Simulation summary

| crystal | symmetry | system | theory | result | measured |
|---|---|---|---|---|---|
| beta-Ge3N4 | P63/m | +1.5% uniaxial strain along [1-100] | PET-OMAD-S (machine-learned potential) | energy relative to the unstrained cell 1.771 meV/atom; uniaxial stress, positive in tension 3.131 GPa | - |
| HfNbPtSe6 | P3m1, #156 | - | DFT-PBE | density of states within about 0.2 eV of the Fermi level 0.331 states/eV per atom | - |
| Bi2Sb4Te9 | - | sheet | HSE06@PBE | ionization potential 5.33 eV | - |
| chromatite (calcium chromate) | - | - | MACE-MPA-0 (machine-learned potential) | volume 14.4 Å³ per atom | volume = 13.89 Å³/atom (diffraction) |